First-principles data

Calculations on 2H-tungsten diselenide (space group P63/mmc) (sheared by +3.6% between the [11-20] and [1-100] axes) with LDA yield a calculated minimum direct band gap of 1.611 eV. As measured, unstrained WSe2 (P63/mmc) has a smallest direct gap of 1.62 eV (spectroscopic ellipsometry).
With PBEsol0, we obtain for GeSe2O6 (space group P21/c) (+0.5% (100) biaxial strain) a calculated minimum direct band gap of 6.524 eV. When unstrained GeSe2O6 (P21/c) is measured, the band gap is 5.27 eV (powder, optical diffuse reflectance).
Calculations on Mg8SeTe7 (space group P3m1) with HSE06 yield a calculated minimum direct band gap of 2.933 eV and a hole conductivity effective mass (directional harmonic mean) of 0.622 m_0.
With HSE06, we obtain for InGa2Al3P6 (space group P-4m2) (at a pressure of 0.5 GPa) a calculated minimum direct band gap of 2.326 eV.
Calculations on Cs2TeBr4I2 (space group I4/mmm) with PBEsol yield a calculated minimum direct band gap of 1.902 eV.
With GW (G0W0@HSE06), we obtain for AgCd2InS4 (space group I-42m) (at 1.5 GPa) a calculated minimum direct band gap of 2.030 eV.
With WC, we obtain for FrScTe2 (space group P63/mmc) a calculated minimum direct band gap of 1.123 eV.
Calculations on titania (space group Pna21) (+1% [010] uniaxial strain) with HSE06 yield a calculated minimum direct band gap of 4.949 eV. Experiment gives unstrained TiO2 (anatase, I41/amd) a smallest direct gap of 3.98 eV (experiment quoted from earlier work).
Calculations on SrAgRhH6 (space group F-43m) with sX-LDA yield a calculated minimum direct band gap of 4.417 eV.
Calculations on InBiO3 (space group R-3) with HSE06 yield a calculated minimum direct band gap of 2.845 eV.
Calculations on Ag2PbBr4 (space group C2/m) (+1.5% (010) biaxial strain, out-of-plane dimension fixed) with RS-DDH yield a calculated minimum direct band gap of 4.331 eV.
Calculations on RbLiZnS2 (space group C2/c) with r2SCAN+D4 yield a calculated minimum direct band gap of 3.333 eV.
Calculations on Li2AlBSe4 (space group I-4) with HISS yield a calculated minimum direct band gap of 3.780 eV.
Calculations on ordered In0.5Al0.5As0.5P0.5 (space group P2221) with LDA (VWN) yield a calculated minimum direct band gap of 0.933 eV.
Calculations on half-Heusler HfPtGe (space group F-43m) with LDA yield a calculated minimum direct band gap of 1.071 eV.
Calculations on CsK3Cl4 (space group Cmmm) (+3% biaxial strain in the (010) plane) with HSE06 yield a calculated minimum direct band gap of 6.049 eV, a strain energy of 6.628 meV atom⁻¹ and an average of the two in-plane principal stresses (tension taken as positive) of 0.925 GPa.